MnSO3 (R-3): theory against experiment

Volume
- calculated, r²SCAN+U: 12.94 Å³/atom
- expt.: 12.82 Å³/atom (diffraction)